r2SCAN run on Ga3 La1 Rh1 Ru1 [P-6m2] finished: formation energy per atom = -0.66 eV/atom
PBE run on dilithium molybdate [Cmcm] finished: formation energy per atom = -2.13 eV/atom [observed: Li2MoO4 (R-3): formation enthalpy = -1520 kJ/mol (298.15 K, National Bureau of Standards evaluation of thermochemical measurements)]
PBE run on B1 Be1 Ni3 Tm1 [P6/mmm] finished: formation energy per atom = -0.54 eV/atom
rev-vdW-DF2 run on cubic dizirconium carbide finished: formation energy per atom = -0.70 eV/atom
r2SCAN run on B1 Mg1 Pt3 [P-62m] finished: formation energy per atom = -0.59 eV/atom
r²SCAN+D4 run on tetraphosphorus nonaoxide [R3m] finished: formation energy per atom = -1.99 eV/atom
r2SCAN run on As1 Ca1 Pd1 [P-6m2], spin polarization neglected finished: formation energy per atom = -1.06 eV/atom
PBE run on Au1 P1 U1 [P63/mmc] finished: formation energy per atom = -0.33 eV/atom
r2SCAN run on ThRuIrAs2 [P4/nmm] finished: formation energy per atom = -0.89 eV/atom
PBEsol run on lutetium digermanate [C2/m] finished: formation energy per atom = -2.63 eV/atom
r2SCAN run on Li1 O4 Rh1 Ti1 [Pmn21], spin polarization neglected finished: formation energy per atom = -2.22 eV/atom
PBE run on B6 Ce1 Co2 [Immm] finished: formation energy per atom = -0.51 eV/atom